DFT results

hcp Cd (space group P63/mmc) was studied in DFT (PBE), where its V/N equals 22.8 Å3/atom. As measured, Cd (P63/mmc) has a volume of 21.59 Å³/atom (diffraction).
spinel zinc chromite (r²SCAN-relaxed geometry) was studied in hybrid DFT (HSE06) (remark: on the structure from r²SCAN), where its ion-clamped dielectric constant equals 4.36.
Cu3Au-type Cu<sub>3</sub>Pt was studied in vdW-DF2, where its V/N equals 14.3 Å3/atom.
Fe2Mo3O8 (space group P63mc) was studied in revPBE+D3 (remark: D3 may have made this false), where its formation energy from the elements equals -1.57 eV/atom.
antiferroelectric potassium cyanide was studied in AM05, Reuss's bound, as under hydrostatic pressure, where its B<sub>0</sub> equals 14 GPa. In experiments on KCN (cubic, Fm-3m), the bulk modulus is 14.3 GPa (single crystal, 298 K, derived from single-crystal elastic constants).
Within LAK, L21 AlCu<sub>2</sub>Mn is found to have a formation energy from the elements of -0.21 eV/atom.
berthierite (FeS<sub>4</sub>Sb<sub>2</sub>) (space group Pnma, orthorhombic) was studied in PBE0, where its theoretical band gap E<sub>g</sub> equals 2.64 eV.
GeNa<sub>2</sub>S<sub>4</sub>Sr (space group R3c, rhombohedral) (r²SCAN-relaxed geometry) was studied in mBJ, where its theoretical band gap E<sub>g</sub> equals 3.92 eV. Experimentally, GeNa2S4Sr (R3c) has a band gap of 3.8 eV (powder, optical absorption edge).
Within vdW-DF2, Cs3Sb2I9 (space group P-3m1) is found to have a V/N of 50.6 Å3/atom. As measured, it has a volume of 45.73 Å³/atom (diffraction).
MnV2O4 (space group Fd-3m) was studied in MS2, where its theoretical band gap E<sub>g</sub> equals 0.73 eV.
Within DFT (PBE), B2 cesium iodide is found to have a maximum phonon frequency at Γ with the non-analytical term correction of 79.1 cm⁻¹ and an ω<sub>LO</sub>(Γ) of 79.1 cm⁻¹. In the lab, it shows a zone-centre LO phonon of 85 cm⁻¹ (CsCl type, infrared reflectivity oscillator fit).
scheelite-type barium tungstate (space group I4<sub>1</sub>/a, tetragonal) was studied in PBE+U (remark: the highest polar mode's), where its transverse optical phonon frequency at the Γ point equals 779 cm⁻¹.
Within DFT (r2SCAN), K2Te (space group Fm-3m) is found to have a V/N of 45.8 Å3/atom. Measurements on it find a volume of 45.15 Å³/atom (diffraction).
alpha-cesium chloride was studied in PBE+D3, where its maximum phonon frequency at Γ with the non-analytical term correction equals 154 cm⁻¹ and its ω<sub>LO</sub>(Γ) equals 154 cm⁻¹. When it is measured, the zone-centre LO phonon is 165 cm⁻¹ (CsCl type, infrared reflectivity oscillator fit).
half-Heusler CdLiP (space group F-43m, cubic) was studied in vdW-DF-cx, where its formation energy from the elements equals -0.46 eV/atom.
Cu<sub>2</sub>Rb<sub>2</sub>S<sub>4</sub>Ti (space group P4<sub>2</sub>/mcm, tetragonal) was studied in optB86b-vdW, where its V/N equals 22.6 Å3/atom. Measurements on it find a volume of 22.95 Å³/atom (153 K, diffraction).
YVO4 (space group I41/amd) was studied in DFT (r2SCAN), where its lattice parameter a equals 7.130 angstrom and its cell length c equals 6.286 angstrom. In the lab, it shows a = 7.133, c = 6.291 Å (zircon, single crystal).
Within revTPSS, IrAs3 (space group Im-3) is found to have a lattice parameter a of 8.490 angstrom. Experiment gives it a = 8.467 Å.
InKO<sub>6</sub>Te<sub>2</sub> (space group Pnma, orthorhombic) was studied in revTPSS, where its lattice parameter a equals 13.301 angstrom, its b lattice parameter equals 5.884 angstrom and its cell length c equals 8.305 angstrom. Measurements on it find a = 13.304, b = 5.834, c = 8.251 Å (298 K, diffraction, on the paper's own axes).
Within r²SCAN+rVV10, Reuss's bound at 300 K, bismuthinite (bismuth sulfide) (space group Pnma, orthorhombic) is found to have a B<sub>0</sub> of 30 GPa. When it is measured, the bulk modulus is 36.6 GPa.
wurtzite CdS (space group P63mc) was studied in HSE06+D3, where its formation energy from the elements equals -0.74 eV/atom. When it is measured, the formation enthalpy is -35.7 kcal/mol, or -0.774 eV/atom.
lanthanum hafnate pyrochlore was studied in revTPSS, where its formation energy from the elements equals -3.57 eV/atom.
AlB2-type scandium diboride (space group P6/mmm, hexagonal) was studied in vdW-DF-cx, where its formation energy from the elements equals -0.92 eV/atom. In the lab, it shows a formation enthalpy of -307 kJ/mol, or -1.061 eV/atom (AlB2 type, solution calorimetry).
Within BLYP, thortveitite-type Mn2P2O7 (space group C2/m) is found to have a theoretical smallest direct gap of 2.36 eV.
Ba<sub>2</sub>O<sub>7</sub>Si<sub>2</sub>Zn (space group C2/c, monoclinic) was studied in HSE06+D3, where its V/N equals 14.5 Å3/atom. In the lab, it shows a volume of 14.81 Å³/atom (293 K, diffraction).
zinc-blende InSb (space group F-43m) was studied in RPBE, where its transverse optical phonon frequency at the Γ point equals 158 cm⁻¹. Experiment gives it a zone-centre TO phonon of 185 cm⁻¹ (cubic).
gamma-lithium aluminate was studied in optB86b-vdW, where its lattice parameter a equals 5.186 angstrom and its cell length c equals 6.282 angstrom. Measurements on it find a = 5.159, c = 6.27 Å (345 K, diffraction).
Within RPBE, LBO (lithium triborate) (space group Pna2<sub>1</sub>, orthorhombic) (remark: it relaxed far from the starting structure) is found to have a lattice parameter a of 9.711 angstrom, a b lattice parameter of 7.658 angstrom and a cell length c of 4.878 angstrom. In experiments on LiB3O5 (Pna21), a = 8.511, b = 7.411, c = 5.173 Å (298 K, diffraction, on the paper's own axes).
lacunar spinel GaSe<sub>8</sub>V<sub>4</sub> (space group F-43m, cubic) was studied in revPBE+D3, where its V/N equals 19.2 Å3/atom. Experiment gives GaSe8V4 (F-43m) a volume of 20.02 Å³/atom (diffraction).
Within B3LYP, T′-Nd2CuO4 (space group I4/mmm) (remark: 4f moments left out) is found to have a spin magnetic moment of Cu of 0.61 Bohr magnetons. As measured, Nd2CuO4 (I4/mmm) has an ordered moment of 0.46 μB (for Cu, neutron scattering).
gray As (space group R-3m) was studied in OFR2, where its V/N equals 21.2 Å3/atom. Experimentally, it has a volume of 21.30 Å³/atom (4 K, diffraction).
Mg2Si (space group Fm-3m) was studied in optB88-vdW, where its aggregate shear modulus equals 46.0 GPa, its polycrystalline elastic modulus E equals 108 GPa, its polycrystalline Poisson's ratio ν equals 0.168, its C<sub>11</sub> equals 117 GPa, its C<sub>12</sub> equals 22.7 GPa and its C<sub>13</sub> equals 22.7 GPa. Measurements on it find a shear modulus of 47.6 GPa (Voigt average from measured stiffnesses), a Young's modulus of 117 GPa, a Poisson's ratio of 0.18, a C11 of 121 GPa (single crystal, 298 K, adiabatic) and a C12 of 22 GPa (300 K).